Simulation summary

Q: What does PBEsol give for MgZnO2 (No. 156) (-1.5% [11-20] uniaxial strain)?
A: The mean atomic volume is 11.8 Å3/atom.

Q: What does PBE give for InAl3P2As2 (No. 25) (under 1.5 GPa)?
A: The mean atomic volume is 23.0 Å3/atom.

Q: What does PBEsol give for Hg2STe (P3m1)?
A: The mean atomic volume is 29.9 Å3/atom.

Task: estimate the PBEsol result for NiAuAg2In2 (P3m1).
Answer: mean atomic volume 17.0 Å3/atom

Q: What does PET-OMat-S (machine-learned potential) give for LaYO3 (lanthanum yttrium oxide) (No. 8) ((001) biaxial strain, ε = +1%)?
A: The mean atomic volume is 15.7 Å3/atom.

In the lab, CoPt (P4/mmm) shows a volume of 13.34 Å³/atom (diffraction).
Task: estimate the EAM (force field) result for L10 CoPt.
Answer: mean atomic volume 12.9 Å3/atom

Task: estimate the PBE result for HfZr2TiN4 (No. 44) ((001) biaxial strain, ε = +1.5%).
Answer: mean atomic volume 11.7 Å3/atom

Q: What does PET-OMAD-S (machine-learned potential) give for TaW3 (No. 166)?
A: The mean atomic volume is 16.6 Å3/atom.

Task: estimate the SevenNet-0 (machine-learned potential) result for NbBGe2 (No. 160) (under 15 GPa).
Answer: mean atomic volume 14.1 Å3/atom

Task: estimate the PET-MAD-S 1.6 (machine-learned potential) result for Ti4C3 (No. 166).
Answer: mean atomic volume 12.7 Å3/atom

In the lab, HgTe (F-43m) shows a volume of 33.85 Å³/atom (diffraction).
Q: What does r2SCAN give for HgTe (mercury telluride) (No. 216)?
A: The mean atomic volume is 35.6 Å3/atom.

Q: What does RPBE give for Ti2PtCo (P4/mmm)?
A: The mean atomic volume is 14.9 Å3/atom.